DFT results

Crystal; Symmetry; System; Method; Remark; Mean atomic volume [A^3/atom]; experimental value
K3TaSeTe3; Cm; Cm order with 50% unlike pairs; HSE; -; 38.8; -
PCl5; P4/nmm, tetragonal; -; r²SCAN+D3(BJ); -; 26.2; -
Mn4SiC2As; P-6m2, hexagonal; -; HSEsol; "not the ground state; doubtful"; 11.5; -
SrMg2Hg6; Immm; -; GGA-PBEsol; -; 23.8; -
C18H10Cl2N2O4; P21/c; at 1.5 GPa; rVV10; -; 9.4; C18H10Cl2N2O4 (P21/c) at ambient pressure: volume = 10.73 Å³/atom (305 K, diffraction)
Bi2OS2; P4/nmm, tetragonal; at 8 GPa; rev-vdW-DF2; -; 19.8; -
Pb2Cd2SnS5; I4mm, tetragonal; +1% biaxial strain in the (110) plane; PET-OMAD-S (machine-learned potential); -; 23.5; -
AgInTe2; P-4m2; -; r²SCAN; -; 34.0; AgInTe2 (I-42d): volume = 33.02 Å³/atom (diffraction)
In; Pm-3n; -; GGA-PBEsol; -; 26.2; In (I4/mmm): volume = 26.14 Å³/atom (diffraction)
SrO2; Pnma, orthorhombic; -; PET-OMat-S (machine-learned potential); -; 17.7; SrO2 (I4/mmm): volume = 13.76 Å³/atom (diffraction)
GeF4; C2/c, monoclinic; +3% biaxial strain in the (010) plane; vdW-DF-cx; -; 14.5; unstrained GeF4 (I-43m): volume = 16.50 Å³/atom (diffraction)
Fr4CdP2; R-3m; -; GGA-PBEsol; -; 45.0; -